Calculated properties

rock-salt calcium telluride; revPBE+D3(BJ); mean atomic volume: 30.5 Å³ per atom [measured: volume = 31.93 Å³/atom (diffraction)]
Al3Nb3C4 (space group P3m1, No. 156); MACE-MPA-0 (machine-learned potential); mean atomic volume: 12.7 Å³ per atom
hexagonal tungsten trioxide (space group P6/mmm, No. 191); CHGNet 0.3.0 (machine-learned potential); mean atomic volume: 15.7 Å³ per atom [measured: volume = 14.99 Å³/atom (diffraction)]
Mg2SnZnO4 (space group I4mm); PET-OMat-S+D3(BJ) (machine-learned potential); mean atomic volume: 11.6 Å³ per atom
ordered Mg0.75Hg0.25Te (space group P-43m, No. 215), at 2 GPa; SevenNet-0 (machine-learned potential); mean atomic volume: 33.4 Å³ per atom
CuCo4AlSe8 (space group F-43m, No. 216), -0.5% uniaxial strain along [111]; DFT-PBE; mean atomic volume: 18.6 Å³ per atom
Rh3PtNi2Al6 (space group P4mm, No. 99); DFT-r2SCAN; mean atomic volume: 12.9 Å³ per atom
ordered Hf0.75Ti0.25N (space group Pm-3m, No. 221), +1.5% uniaxial strain along [111]; SevenNet-l3i5 (machine-learned potential); mean atomic volume: 11.3 Å³ per atom
ordered Cd0.5Zn0.5SnO3 (space group R3, No. 146), R3 order with 100% unlike pairs; DFT-PBE; mean atomic volume: 12.4 Å³ per atom
InGa3Al2P6 (space group P3m1, No. 156); TPSS; mean atomic volume: 21.5 Å³ per atom
rubidium hexafluoroarsenate (space group R-3, No. 148); r²SCAN+D4; mean atomic volume: 14.7 Å³ per atom
MnFe2PdNi8 (space group P4mm), -0.75% uniaxial strain along [001]; DFT-PBE; mean atomic volume: 11.6 Å³ per atom
lithium metagermanate (space group Cmc21, No. 36); rigid-ion Morse (force field); mean atomic volume: 11.0 Å³ per atom [measured: volume = 10.66 Å³/atom (diffraction)]
Hf3NbSe8 (space group Pm-3m, No. 221), at 4.5 GPa; DFT-PBEsol; mean atomic volume: 21.2 Å³ per atom
HfWSi2 (space group Pmmm, No. 47), at 3 GPa; r²SCAN+rVV10; mean atomic volume: 15.3 Å³ per atom
CsLuAg8Sb4 (space group C2/m, No. 12); DFT-r2SCAN; mean atomic volume: 23.7 Å³ per atom
HoPtBi (space group P42/mmc); SevenNet-0 (machine-learned potential); mean atomic volume: 25.9 Å³ per atom
yttrium orthoaluminate (space group R3m, No. 160); SevenNet-0+D3(BJ) (machine-learned potential); mean atomic volume: 12.6 Å³ per atom [measured: YAlO3 (P63/mmc): volume = 12.34 Å³/atom (diffraction)]
indium(I) iodide (space group Cmcm, No. 63), at 6 GPa; DFT-r2SCAN; mean atomic volume: 30.7 Å³ per atom [measured: InI (Cmcm) at ambient pressure: volume = 37.35 Å³/atom (diffraction)]
Zn4HgTe5 (space group Imm2); PBE+D3; mean atomic volume: 29.7 Å³ per atom
ordered Ca0.5Sr0.5TiO3 (space group P4mm, No. 99); DFT-PBE; mean atomic volume: 12.2 Å³ per atom
CoNi3Si8 (space group C2/m, No. 12), +2% uniaxial strain along [010]; DFT-PBE; mean atomic volume: 13.4 Å³ per atom
K2Na3Ag3Se4 (space group Cm), -2% biaxial strain in the (001) plane; DFT-PBE; mean atomic volume: 28.2 Å³ per atom
Y3Sc2AlN6 (space group P3m1, No. 156), P3m1 order with 7% unlike pairs; DFT-PBE; mean atomic volume: 12.6 Å³ per atom